PBE+U run on Cs₂Mn₂O₅Rb₄ (space group C2/m, No. 12) finished: magnetic moment = 0.00 Bohr magnetons per atom
GW (G0W0 from PBEsol) run on Ge4SSe3 (space group Pm) finished: theoretical bandgap energy = 1.03 eV; vs measured: GeS0.25Se0.75 (alloy, Pnma): band gap 1.27 eV (nanostructure, diffuse reflectance)